compound  space group  case  method  remark  result  observed
MgCd<sub>3</sub>S<sub>2</sub>Se<sub>2</sub>  P3m1, No. 156  -  DFT (r2SCAN)  -  hole mass (harmonic mean over directions) 0.436 m_e  -
mitrofanovite Pt3Te4  R-3m  -0.8% biaxial strain in the (0001) plane  LAK  -  theoretical band gap 0.00 eV  unstrained Pt3Te4 (trigonal layered mitrofanovite, R-3m): band gap 0 eV (metallic, no gap)
bismuth ferrite  P4mm, No. 99  -  DFT (LDA)  not the ground state  largest spin moment on one atom 4.057 μB  BiFeO3 (R3c): ordered moment 3.8 μB (for Fe, approximate)
SiMoO<sub>5</sub>  Amm2, No. 38  -  DFT (PBEsol)  -  formation energy -2.02 eV per atom  -
γ-Si3N4  Fd-3m  at 4.5 GPa  GFN1-xTB (tight binding)  -  volume 8.9 Å³ per atom  Si3N4 (P63/m) at ambient pressure: volume 10.39 Å³/atom (150 K, diffraction)
SnIn<sub>2</sub>GeO<sub>6</sub>  R3, No. 146  -  DFT (PBEsol)  -  formation energy -1.53 eV per atom  -
TaRuSi  Ima2, No. 46  +2% biaxial strain parallel to (001)  rev-vdW-DF2  -  density of states within about 0.4 eV of the Fermi level 0.694 states/eV per atom  -
Mn2O8SSe  Amm2  opposite spins on successive (100) layers  rSCAN  -  largest spin moment on one atom 4.457 μB  -
WReO<sub>6</sub>  P4/mbm, No. 127  -  PW91  -  theoretical band gap 0.00 eV  -
Mg2TlCd  F-43m  -  DFT (r2SCAN)  -  density 6.462 g/cm³; mean distance to the nearest neighbour 3.124 Å; lattice constant a 7.215 Å; mean distance from the Cd site to its 8 nearest neighbours 3.124 Å  -
SnSi<sub>3</sub>C<sub>2</sub>Ge<sub>2</sub>  Cmm2, No. 35  -  SCAN  doubtful: it includes the strain energy of another functional's geometry  formation energy 0.39 eV per atom  -
zircon-type scandium phosphate  -  +2% biaxial strain parallel to (001), zero out-of-plane strain  WC  -  theoretical smallest direct gap 4.511 eV  -
AlBi3Ga2  I-4m2, tetragonal  -  revPBE  -  theoretical band gap 0.00 eV  -
InSbSTe<sub>2</sub>  -  atomically thin sheet  hybrid DFT (HSE06)  -  theoretical band gap 0.97 eV  -
Al<sub>5</sub>Ga<sub>3</sub>Te<sub>4</sub>Se<sub>4</sub>  -  atomically thin sheet, ε<sub>biax</sub> = -0.8% in plane  HSE06@PBE  doubtful  electron affinity 3.50 eV  -
Zn<sub>3</sub>SSe<sub>2</sub>  Cmc2<sub>1</sub>, No. 36  -1.5% biaxial strain parallel to (100)  DFT (PBE)  -  electron effective mass 0.12 electron masses  -
TaW<sub>5</sub>N<sub>6</sub>  C2/m, No. 12  -  DFT (LDA)  -  mean distance from the W site to its 6 nearest neighbours 2.172 Å  -
TiRu3O8  Immm  +1.6% biaxial strain in the (001) plane  PET-OMat-S (machine-learned potential)  -  energy relative to the unstrained cell 9.216 meV/atom; mean in-plane stress, positive in tension 8.243 GPa  -
moissanite-6H (silicon carbide)  -  -  GFN1-xTB (tight binding)  -  energy relative to the R3m structure 3.54 meV/atom  -
HgGeSeTe  P4/mmm  -  PET-OMat-S (machine-learned potential)  -  lowest optical phonon at the zone centre (negative if imaginary) -137.9 cm⁻¹  -
copper(II) selenide  P4/nmm, No. 129  +2.4% biaxial strain parallel to (001), zero out-of-plane strain  PBE+D3(BJ)  -  lowest optical phonon at the zone centre (negative if imaginary) 98.19 cm⁻¹  -
MnFeCo<sub>2</sub>  P2/m, No. 10  +1% uniaxial strain parallel to [100]  DFT (PBE)  -  volume 11.6 Å³ per atom  -
CoPdSi2  P21  -4.5% biaxial strain in the (001) plane  PBE+rVV10L  -  density of states within about 0.2 eV of the Fermi level 0.396 states/eV per atom  -
Ga<sub>4</sub>P<sub>2</sub>AsSb  Amm2, No. 38  -1.5% uniaxial strain parallel to [100]  DFT (r2SCAN)  -  theoretical smallest direct gap 0.370 eV  -